Formula; Symmetry; System; experiment; Method; Remark; Calculated band gap [eV]
ε-FeSi; -; -; band gap 0.06 eV (B20, approximate value); optB86b-vdW; -; 0.15
monoclinic PbSnO2; P2_1/m; two-dimensional structure, 2 layers thick; -; HSE06@PBE; -; 2.01
(100) orthorhombic ordered PtGe0.5Si0.5 surface; Pmma; film thickness 7.4 Å; -; rev-vdW-DF2; -; 0.00
orthorhombic GeSe; -; two-dimensional structure, 4 layers thick; GeSe (Pnma): band gap 1.26 eV (nanostructure, 4 layers, diffuse reflectance); GLLB-SC; -; 1.81
ZrTiO4; P2/c; (001) surface, 10.2 Å film; bulk ZrTiO4 (alloy, Pbcn): band gap 3.65 eV (diffuse reflectance at room temperature); HSE06; -; 3.88
orthorhombic ordered Hf0.5Zr0.5O2; Pban; -; -; PBEsol; -; 4.19
monoclinic InTaS2Se2; Pm; two-dimensional structure, 1 monolayer; -; HSE06; -; 0.81
trigonal ordered In0.5Ga0.5N; P3m1; -; In0.5Ga0.5N (alloy, wurtzite, P63mc): band gap 1.75 eV (film, 295 K, optical absorption); HSE06@PBE; -; 1.51
rhombohedral Mg2HgZn2Te5; R3m; -; -; PBE; -; 0.54
(001) orthorhombic Fe2RhCo surface; Cmcm; film thickness 8.3 Å; -; PBE; -; 0.00
trigonal InGaPSb; P3m1; -; -; PBE+D3(BJ); -; 0.00
HfZr2N3; Immm; (010) surface, 4.5 Å film; -; PBEsol; -; 0.00
PtIn2Zn; P4/mmm; -; -; PBE; -; 0.00
orthorhombic InS; -; -; band gap 1.9 eV (orthorhombic); GLLB-SC; -; 1.68
(10-11) rhombohedral Fe4Co surface; R-3m; film thickness 6.2 Å; -; PBEsol; doubtful; 0.00
InGaP2; P3m1; (11-20) surface, 4.0 Å film; bulk InGaP2 (alloy, F-43m): band gap 1.9 eV (295 K); HSE06@PBE; -; 2.60
monoclinic AlCl3; C2/m; two-dimensional structure, 1 monolayer; -; HSE06@PBE; -; 7.10
thortveitite-type Cd2V2O7; -; -; -; optB86b-vdW; -; 2.41
(010) monoclinic SiO2 surface; Cc; film thickness 4.4 Å; bulk SiO2 (hexagonal, P3121): band gap 8.9 eV (direct); HSE06@PBE; -; 7.25
AlGa3N2P2; Pm; -; -; PBEsol; -; 0.00
rock-salt ZrN; Fm-3m; (110) surface, 9.7 Å film; bulk ZrN (NaCl type, Fm-3m): band gap 0 eV (a metal, no gap); WC; -; 0.00
(110) chalcopyrite ZnGeAs2 surface; I-42d; film thickness 10.2 Å; bulk ZnGeAs2 (chalcopyrite, I-42d): band gap 1.15 eV (at Γ); optB86b-vdW; -; 0.40
cubic Hf2ZrN4; Fd-3m; -; -; HSE06@PBE; -; 1.90
cubic CuAl3; Pm-3m; -; -; LDA; -; 0.00
tetragonal AgBiMo2O8; I-4; -; -; HSE06; -; 3.38
Mg3Au; P63/mmc; (0001) surface, 4.3 Å film; -; PBE; -; 0.00
Pb2Sn2SO3; -; sheet; -; PBEsol; -; 1.85
(010) orthorhombic PtNiGe2 surface; Pmc2_1; film thickness 11.9 Å; -; PBEsol; -; 0.00
(11-20) rhombohedral CdZnSeTe surface; R3m; film thickness 4.3 Å; -; HSE06@PBE; -; 2.87
(10-10) hexagonal ScCuSi surface; P-62m; film thickness 11.0 Å; -; PBEsol; -; 0.00
(11-20) trigonal PdNiAgIn2 surface; P3m1; film thickness 4.4 Å; -; PW91; -; 0.00
(11-20) 2H-ScCuO2 surface; P6_3/mmc; film thickness 6.4 Å; bulk ScCuO2 (phase not stated): optical gap 3.3 eV; HSEsol; -; 3.48